We ran HSE06 on IrAgPtNiAl$_{4}$ [Pmmm] and found that its volume is 14.0 A^3/atom. When PdH2 [Fm-3m] is calculated with PET-OMAD-S (machine-learned potential), the G$_{H}$ is 26.71 GPa, the Hill-averaged Young's modulus is 76.34 GPa, the Poisson's ratio (Voigt–Reuss–Hill average) is 0.429, the aggregate compressional wave velocity V$_{P}$ is 5.061 km/s, the transverse sound velocity v$_{t}$ of the polycrystalline aggregate is 1.783 km/s and the θ$_{D}$ from elastic constants is 313.2 K. When Zn$_{5}$HgTe$_{6}$ [P1] is calculated with r2SCANh, the theoretical minimum direct band gap is 1.088 eV and the median optical transition energy is 4.046 eV. We ran PET-MAD-S 1.6 (machine-learned potential) on Sn2As2Se5 [P-3m1] (P-3m1 order with 0% unlike pairs) (remark: doubtful: it includes the strain energy of another functional's geometry) and found that its heat of formation is -0.16 eV atom⁻¹. We ran PBEsol on Cs$_{2}$KTiF$_{6}$ [Fm$\bar{3}$m] (-2.25% biaxial strain in the (111) plane, other dimensions held) (remark: doubtful: the cells may be in different spin or electronic states, so their differences needn't come from the stated change) and found that its N(E) within ~0.2 eV of E$_{F}$ is 0.726 states/eV per atom and its energy relative to the unstrained structure is 5.538 meV per atom. When orthorhombic Pd6AlBi [#38] is calculated with PET-OMat-S (machine-learned potential), the heat of formation is -0.44 eV atom⁻¹. We ran GFN1-xTB (tight binding) on SiGe7 [P-4m2] (remark: doubtful: the gap is so narrow that the bands may be crossed or inverted) and found that its theoretical minimum direct band gap is 0.064 eV. We ran r2SCAN on MgAlInS$_{2}$Te$_{2}$ [C2] (on the lattice of CdAlInS2Te2) and found that its average nearest-neighbor distance ⟨d$_{NN}$⟩ is 2.435 angstrom and its mean distance between the magnesium site and the 4 closest atoms is 2.655 angstrom. In experiments on PuSe (Fm-3m), the volume is 24.05 Å³/atom (diffraction). We ran mBEEF on PuSe [Pm-3m] and found that its volume is 22.6 A^3/atom. When UIrSi [Pnma] is calculated with PBEsol, the total magnetic moment per atom is 0.34 μB per atom. We ran r2SCAN on SnGeSe2 [R-3m] (+1% uniaxial strain along [11-20]) and found that its c-axis length is 40.33 angstrom, its calculated density is 5.862 g/cc, its average nearest-neighbor distance ⟨d$_{NN}$⟩ is 2.892 angstrom, its shortest bond length from Sn to its first coordination sphere is 2.975 angstrom, its maximum first-shell bond length around tin is 2.987 angstrom and its average transverse strain is -0.272 %. We ran LAK on Ba2LaRuO6 [R-3] and found that its total magnetic moment per atom is 0.30 μB per atom. We ran r2SCAN+rVV10 on CaZn$_{3}$O$_{4}$ [P1] (P1 order with 42% unlike pairs) (remark: doubtful: it includes the strain energy of another functional's geometry) and found that its energy relative to the Cm ordering is 0.024 meV per atom. When SiPd2 (P-62m) is measured, the volume is 13.94 Å³/atom (diffraction). When SiPd2 [I4/mmm] is calculated with WC, the volume is 13.9 A^3/atom. When an ultrathin sheet of BiOI (+0.75% biaxial strain in its plane) is calculated with rSCAN, the hole conductivity effective mass (directional harmonic mean) is 0.503 m0, the energy relative to the unstrained structure is 1.043 meV per atom and the avg. in-plane σ$_{2D}$ (tension > 0) is 0.908 N/m. When UPb [I41/amd] is calculated with r2SCAN, the total magnetic moment per atom is 1.52 μB per atom. When BaAlBO3F2 [P63/m] (at 12 GPa) is calculated with HSE06, the electron band mass is 0.90 m0. We ran HSE06 on Mg$_{3}$P$_{2}$O$_{8}$ [Cmce] (-2% biaxial strain in the (001) plane) and found that its theoretical E$_{g}$ is 7.29 eV. When Mg$_{2}$RuIn [P6$_{3}$/mmc] is calculated with r2SCAN, the volume is 19.3 A^3/atom. When LaLuAl$_{2}$O$_{6}$ [P4/mmm] (at 12 GPa) is calculated with vdW-DF2, the electron band mass is 0.62 m0. When B4P3Sb [Amm2] is calculated with HSE06, the theoretical minimum direct band gap is 1.218 eV. When Mo$_{2}$RhAl [P4/mmm] is calculated with r2SCAN, the θ$_{D}$ from elastic constants is 451.4 K. We ran CHGNet 0.3.0 (machine-learned potential) on NiPtAu$_{2}$Ag$_{4}$ [Pm] (+1.5% biaxial strain in the (001) plane) and found that its volume is 17.0 A^3/atom. When CaPb3 (Pm-3m) is measured, the volume is 29.25 Å³/atom (diffraction). When CaPb$_{3}$ [Pm$\bar{3}$m] is calculated with PET-OMat-S (machine-learned potential), the volume is 30.6 A^3/atom.